AgInZrS4 (Imma) / r²SCAN + spin-orbit coupling (remark: The undoped crystal's own electrons and holes change the coefficient by 10 μV/K or more up to 10¹⁸ per cm³ at 900 K, and the second set's often at heavier doping and lower temperature too. Those values hang on the gap, and on giving electrons and holes the same relaxation time. r2SCAN usually makes a gap too narrow. HSE06 gives these bands a gap of 1.45 eV) / 600 K intrinsic carrier concentration: 1.2e+16 per cm³ / 900 K intrinsic carrier concentration: 5.2e+17 per cm³
Zn4MnSe4S (Imm2), at 300 K / DFT-r2SCAN / κ_lat: 12 W/m-K / lattice thermal conductivity κ_pure of isotopically pure material: 13 W/m-K / lattice contribution to the thermal conductivity with 100 nm grains: 5.4 W/m-K / lattice thermal diffusivity: 7.2 mm²/s / volumetric specific heat at constant volume: 1.73 MJ/(m³ K) / mode-heat-capacity-weighted average anharmonic linewidth as a percentage of frequency: 1.2
YPS (Pnma), at 300 K / DFT-r2SCAN / κ_lat: 6.5 W/m-K / lattice thermal conductivity κ_pure of isotopically pure material: 6.5 W/m-K / lattice contribution to the thermal conductivity with 100 nm grains: 4.7 W/m-K / lattice thermal diffusivity: 3.5 mm²/s / volumetric specific heat at constant volume: 1.86 MJ/(m³ K) / mode-heat-capacity-weighted average anharmonic linewidth as a percentage of frequency: 0.94
TiV2Se4 (C2/m) / DFT-r2SCAN (remark: without LO-TO splitting) / highest phonon wavenumber at q = 0 (without LO–TO splitting): 263 cm-1
LaB6 (Pm-3m) / DFT-r2SCAN / bulk resistivity at room temperature: 7.1 μΩ-cm [experiment: resistivity = 8.9 μΩ cm (CaB6-type cubic, 300 K, resistivity)]
Tm2Si2O7 (C2/m) / DFT-r2SCAN / maximum phonon wavenumber: 1166 cm-1 / maximum longitudinal phonon frequency at the Gamma point: 1166 cm-1 / average phonon frequency: 450 cm-1 / Debye temp. (from avg. phonon frequency): 863 K / maximum phonon gap: 158 cm-1 / vibrational zero-point energy: 83.7 meV per atom
anti-PbCl2-type Rb2S / r²SCAN and r²SCAN+rVV10 / ε(0): 8.0
BaSm2O4 (Pnma) / DFT-r2SCAN / lattice vibrational free energy at 50 K: 47 meV per atom / lattice vibrational free energy at 100 K: 44 meV per atom / lattice vibrational free energy at 200 K: 30 meV per atom / lattice vibrational free energy at 298 K: 7 meV per atom / lattice vibrational free energy at 600 K: -104 meV per atom / lattice vibrational free energy at 1000 K: -308 meV per atom
CaSnF6 (R-3), holes / r²SCAN + spin-orbit coupling (remark: The holes are so heavy that they may hop rather than move in bands, which the calculation assumes) / maximum power factor divided by relaxation time at room temperature: 12 ×10¹⁰ W/(m K² s) / maximum power factor divided by relaxation time at 600 K: 13 ×10¹⁰ W/(m K² s) / maximum power factor divided by relaxation time at 900 K: 12 ×10¹⁰ W/(m K² s)
Co(VO)2(PO4)2 (P2_1/c) / r²SCAN+U / rms vibrational amplitude of cobalt along a single axis at T = 298 K: 0.076 Å / rms vibrational amplitude of vanadium along a single axis at T = 298 K: 0.065 Å / rms vibrational amplitude of phosphorus along a single axis at T = 298 K: 0.062 Å / rms vibrational amplitude of oxygen along a single axis at T = 298 K: 0.087 Å
ZrNb3O6 (R-3) / HSE06 + spin-orbit coupling / intrinsic σ/τ along the a axis at 900 K: 6.6e-05 ×10¹⁸ per Ω m s / ratio of c-axis electrical conductivity to relaxation time at 900 K without doping: 3.1e-05 ×10¹⁸ per Ω m s
Cs2SiSe4 (C2/m), holes / r²SCAN + spin-orbit coupling / Seebeck coefficient (1e+18 cm⁻³ doping, 300 K): 609 uV/K / Seebeck coefficient (1e+19 cm⁻³ doping, 300 K): 411 uV/K / Seebeck coefficient (1e+20 cm⁻³ doping, 300 K): 216 uV/K / Seebeck coefficient (1e+21 cm⁻³ doping, 300 K): 41 uV/K
orthorhombic GeS (Pnma), electrons / r²SCAN + spin-orbit coupling / Seebeck coefficient (1e+18 cm⁻³ doping, 300 K): -492 uV/K / Seebeck coefficient (1e+19 cm⁻³ doping, 300 K): -304 uV/K / Seebeck coefficient (1e+20 cm⁻³ doping, 300 K): -167 uV/K / Seebeck coefficient (1e+21 cm⁻³ doping, 300 K): -52 uV/K
PrBi2O4Br (P4/mmm), holes / DFT-HSE06 / Seebeck coefficient (1e+18 cm⁻³ doping, 900 K): 728 uV/K / Seebeck coefficient (1e+19 cm⁻³ doping, 900 K): 530 uV/K / Seebeck coefficient (1e+20 cm⁻³ doping, 900 K): 334 uV/K / Seebeck coefficient (1e+21 cm⁻³ doping, 900 K): 156 uV/K
antifluorite Mg2Ge (Fm-3m) / DFT-r2SCAN / dimensionless Fröhlich hole–LO-phonon coupling strength: 0.35 / Fröhlich coupling constant αe: 0.26
RbGd(NH2)4 (C2/c) / DFT-r2SCAN (remark: has imaginary modes) / lowest phonon frequency ω_min (imaginary shown as negative): -107 cm-1 / maximum phonon wavenumber: 3498 cm-1